| Compound | Space group | Method | Volume [Å³/atom] | observed |
|---|---|---|---|---|
| Rb2Po5 | C2/m | r2SCAN+rVV10 | 42.0 | - |
| Pd2Ag4Au5 | C2/m | DFT-r2SCAN | 17.4 | - |
| cubic Hf6PtSn | No. 200 | DFT-r2SCAN | 20.5 | - |
| monoclinic KCdFeCl5 | No. 15 | r2SCAN+U+rVV10 | 26.8 | - |
| orthorhombic ScHf3N | No. 31 | DFT-r2SCAN | 18.7 | - |
| trigonal AgNbTeO6 | No. 163 | DFT-r2SCAN | 13.7 | - |
| Y2SnP | R-3m | r2SCAN+rVV10 | 25.7 | - |
| ZrVAg | P4/nmm | DFT-r2SCAN | 18.1 | - |
| hexagonal Sr2NI | No. 194 | r2SCAN+rVV10 | 26.6 | Sr2NI (R-3m): volume 26.69 Å³/atom (150 K, diffraction) |
| tetragonal CaMg4Si3 | No. 123 | DFT-r2SCAN | 21.3 | - |
| tetragonal BaZn6Al2 | No. 123 | DFT-r2SCAN | 18.8 | - |
| rhombohedral LaPdGa2 | No. 166 | DFT-r2SCAN | 21.4 | - |